Simulation summary

Within HSE06, MnBi₂ intermetallic in Pnnm (fixed MnSb₂ cell) (remark: doubtful: it relaxed to a cell whose proportions differ from the given one's by over 8%) is found to have a calculated energy band gap of 0.0 eV.
brownmillerite barium indate was studied in r2SCAN, where its volume equals 17 Å^3/atom. Experimentally, it has a volume of 16.97 Å³/atom (diffraction).
Within HSE06, Mn₃Co₄Si (manganese cobalt silicide) in I4/mmm is found to have an electronic DOS in a window of about ±0.2 eV centered on the Fermi energy of 0.384 states/eV per atom, a spin polarization P close to the Fermi level of -24.32 % and a largest single-site spin moment (m_max) of 3.798 μB.
Li₂Ga₂S₃Se in C2 was studied in PBEsol, where its static dielectric constant κ equals 8.
Within HSE03, Mg₂LaCu₂ intermetallic in I4/mmm (fixed Mg₂LaPt₂ cell) is found to have a calculated energy band gap of 0.0 eV.
strontium tellurate in R-3m was studied in r2SCAN, where its minimum optical phonon frequency ω_min at the Γ point (imaginary modes negative) equals -93.40 cm⁻¹, its average high-frequency dielectric constant equals 5.474 and its direction-averaged n(0) equals 2.340.
Within PBEsol, Ni₂PdSn intermetallic in P4/mmm is found to have a polycrystalline transverse sound velocity of 2.740 km/s and an elastic Debye temperature θD of 382.6 K.
Within mTASK, AgCuF₆ (silver copper fluoride) in P312 is found to have an average electron effective mass of 1.63 m0.
BaScS₂F in P4/mmm was studied in mTASK, where its hole effective mass (harmonic mean over directions) equals 0.560 m0.
Within PET-OMAD-S+D3(BJ) (machine-learned potential), MgZn5Se6 in Pmm2 (remark: without LO-TO splitting) is found to have a maximum zone-center phonon frequency (no LO-TO splitting) of 316 cm⁻¹.
Au4CuSn3 in Pmm2 was studied in HSE06, where its calculated energy band gap equals 0.0 eV.
TiNi₂Si (titanium nickel silicide) in P6₃/mmc (fixed ScNi₂Si cell) was studied in PBEsol, where its basal-plane ρe-ph at 300 K equals 39.17 μΩ·cm, its 300 K lattice-scattering resistivity along c equals 128.2 μΩ·cm, its e-ph coupling constant equals 0.472 and its electron mean free path at 300 K equals 4.185 nm.
Ga2O3 in Pbcn (+2% uniaxial strain along [001], other dimensions held) was studied in HSE06, where its calculated minimum direct energy gap equals 4.244 eV, its strain energy Es equals 4.298 meV per atom and its uniaxial tensile stress (negative in compression) equals 7.066 GPa. In experiments on unstrained Ga2O3 (β, C2/m), the smallest direct gap is 4.9 eV (ARPES).
AgAuN4Te2 in P-1 (+1.5% uniaxial strain along [010]) was studied in HSE06+D3, where its a-axis length equals 4.044 Å, its unit-cell parameter b equals 6.585 Å, its lattice constant c equals 8.573 Å, its mass density equals 4.538 g cm⁻³, its ⟨dNN⟩ equals 1.848 Å and its shortest Te–neighbor distance in the first coordination shell equals 2.565 Å.
Within r2SCAN, Ti₂NiAg intermetallic in Fm-3m (fixed Sc₂NiAg cell) is found to have an electronic DOS in a window of about ±0.2 eV centered on the Fermi energy of 0.753 states/eV per atom, a Fermi-surface average of vF of 3.031 10⁵ m/s, a spin polarization P close to the Fermi level of 1.62 % and a largest single-site spin moment (m_max) of 0.888 μB.
Within LAK, BaPtSi₃ (barium platinum silicide) in I4mm is found to have an electronic DOS in a window of about ±0.2 eV centered on the Fermi energy of 0.340 states/eV per atom.